Formula, Symmetry, observed, Functional, Result
delafossite copper aluminum oxide, R-3m, -, HSE06, electron band mass 0.68 m_0
N, P42/mnm, "N2 (Pa-3): optical gap = 8.5 eV (film, 6 K, VUV absorption)", GW (G₀W₀@HSE06), computed direct band gap 13.96 eV